Calculated properties

1. PdMnSb (F-43m), on the lattice of NiMnSb: PET-OMat-S (machine-learned potential) (remark: without LO-TO splitting) top zone-centre optical mode 251 cm-1
2. HfWO5 (I4mm): CHGNet 0.3.0 (machine-learned potential) (remark: without LO-TO splitting) top zone-centre optical mode 1001 cm-1
3. Tc$_{2}$ThSi$_{2}$ (I4/mmm), ε$_{biax}$ = +1.6% in the (001) plane: r2SCAN meta-GGA (remark: without LO-TO splitting) top zone-centre optical mode 379 cm-1
4. tetragonal tungsten disilicide (I4/mmm), ε$_{biax}$ = -1.5% in the (100) plane: DFT (PBEsol) (remark: without LO-TO splitting) top zone-centre optical mode 474 cm-1 [measured: WSi2 (I4/mmm): highest zone-centre phonon 450 cm⁻¹ (film, Raman scattering)]
5. MoSSe, two-dimensional (2D) nanosheet, uniaxial strain of +2.4% parallel to the shortest primitive vector: Stillinger-Weber (force field) (remark: without LO-TO splitting) top zone-centre optical mode 490 cm-1
6. CsCl-type RuHf: DFT (PBEsol) (remark: without LO-TO splitting) top zone-centre optical mode 171 cm-1
7. MgZnW2O8 (P2), +1% biaxial strain in the (001) plane: DFT (PBE) (remark: without LO-TO splitting) top zone-centre optical mode 866 cm-1
8. hieratite (potassium hexafluorosilicate): r2SCAN meta-GGA (remark: without LO-TO splitting) top zone-centre optical mode 733 cm-1 [measured: highest zone-centre phonon 722 cm⁻¹ (cubic, powder, infrared and INS)]
9. Ge2SeTe (P4/mmm): r2SCAN meta-GGA (remark: without LO-TO splitting) top zone-centre optical mode 90 cm-1
10. Mg2ZnCl6 (C2/m): PBE+D3(BJ) (remark: without LO-TO splitting) top zone-centre optical mode 327 cm-1
11. ZrMgLi$_{2}$O$_{4}$ (I$\bar{4}$m2), uniaxial [001] strain of -0.8%: DFT (PBEsol) (remark: without LO-TO splitting) top zone-centre optical mode 544 cm-1
12. K2TaNbO6 (Pm), -1.5% biaxial strain in the (001) plane: DFT (PBEsol) (remark: without LO-TO splitting) top zone-centre optical mode 835 cm-1
13. tungsten trioxide (Pm$\bar{3}$m), ε$_{biax}$ = +1% in the (110) plane: DFT (PBEsol) (remark: without LO-TO splitting) top zone-centre optical mode 585 cm-1
14. TiSi$_{4}$C$_{5}$ (P3m1): PET-OMat-S (machine-learned potential) (remark: without LO-TO splitting) top zone-centre optical mode 871 cm-1
15. TiFeVO$_{5}$ (Cm): PET-OMat-S (machine-learned potential) (remark: without LO-TO splitting) top zone-centre optical mode 725 cm-1
16. ordered Ta$_{0.5}$Nb$_{0.5}$Bi (Cm): PET-OMat-S (machine-learned potential) (remark: without LO-TO splitting) top zone-centre optical mode 198 cm-1